Calculated properties

Compound; Symmetry; System; Theory; Remark; Result; measured
Mn3ISn2N; R3m; -; PBEsol; -; "density of states within about 0.2 eV of the Fermi level 0.551 states/eV per atom; spin polarisation near the Fermi level -50.22 %; largest spin moment on one atom 1.757 μB"; -
zirconium molybdenum nitride (ZrMoN2); R-3m; -; PBEsol; -; "density of states within about 0.2 eV of the Fermi level 0.550 states/eV per atom; mean Fermi velocity 4.750 10⁵ m/s"; -
triniobium aluminide (Nb3Al); Pm-3n; using the Nb3Pb cell parameters; r²SCAN; doubtful: the average over energy may be far from the value at the Fermi level itself, and can even change the other way; density of states within about 0.2 eV of the Fermi level 1.660 states/eV per atom; -
Nb-Ir compound NbIr; P4/mmm; -; optB88-vdW; -; "density of states within about 0.2 eV of the Fermi level 0.835 states/eV per atom; mean Fermi velocity 6.132 10⁵ m/s"; -
AlCu; P-6m2; -2% uniaxial strain along [1-100]; AM05; -; "density of states within about 0.2 eV of the Fermi level 0.233 states/eV per atom; mean Fermi velocity 8.256 10⁵ m/s; energy relative to the unstrained cell 1.877 meV/atom; uniaxial stress, positive in tension -2.826 GPa"; -
ordered InTe0.6S0.4; I4/mmm; -; LDA; -; density of states within about 0.2 eV of the Fermi level 0.401 states/eV per atom; -
Sb2POI; P4/nmm; -; r²SCAN; doubtful; density of states within about 0.2 eV of the Fermi level 0.070 states/eV per atom; -
barium titanium niobium oxide (Ba2TiNbO6); P4/mmm; -1% equibiaxial strain in (001); LDA; -; "density of states within about 0.2 eV of the Fermi level 0.203 states/eV per atom; energy relative to the unstrained cell 3.433 meV/atom; mean in-plane stress, positive in tension -4.425 GPa"; -
lanthanum cobalt antimonide (LaCoSb3); C2/m; -; PBEsol; -; density of states within about 0.2 eV of the Fermi level 0.454 states/eV per atom; -
lead bismuth tantalum oxide (Pb2BiTaO6); P4/mmm; under an applied pressure of 6 GPa; PBE; -; density of states within about 0.2 eV of the Fermi level 0.201 states/eV per atom; -
NaSi; Fm-3m; -; r²SCAN; -; "density of states within about 0.2 eV of the Fermi level 0.701 states/eV per atom; mean Fermi velocity 6.766 10⁵ m/s"; -
Ta-Mo compound TaMo5; P2/m; +3% uniaxial deformation along [010]; LDA; -; "density of states within about 0.2 eV of the Fermi level 0.513 states/eV per atom; energy relative to the unstrained cell 11.57 meV/atom; uniaxial stress, positive in tension 8.514 GPa"; -
L12 Fe3Ni; Pm-3m; -; PBEsol; -; "density of states within about 0.2 eV of the Fermi level 1.344 states/eV per atom; spin polarisation near the Fermi level -17.91 %; largest spin moment on one atom 2.296 μB"; -
Ca-Mn-Bi compound CaMnBi2; P4/nmm; -1% equibiaxial strain in (110); PBEsol; -; "density of states within about 0.2 eV of the Fermi level 0.362 states/eV per atom; largest spin moment on one atom 3.603 μB; energy relative to the unstrained cell 1.917 meV/atom; mean in-plane stress, positive in tension -1.024 GPa"; unstrained CaMnBi2 (P4/nmm): ordered moment 3.68 μB (single crystal, for Mn, 50 K, single-crystal neutron diffraction)
CMoN3Nb3; Pmm2; -; PBE; -; density of states within about 0.2 eV of the Fermi level 0.480 states/eV per atom; -
tantalum tungsten oxide (TaWO5); Amm2; +4.5% equibiaxial strain in (100); r²SCAN; -; density of states within about 0.2 eV of the Fermi level 0.347 states/eV per atom; -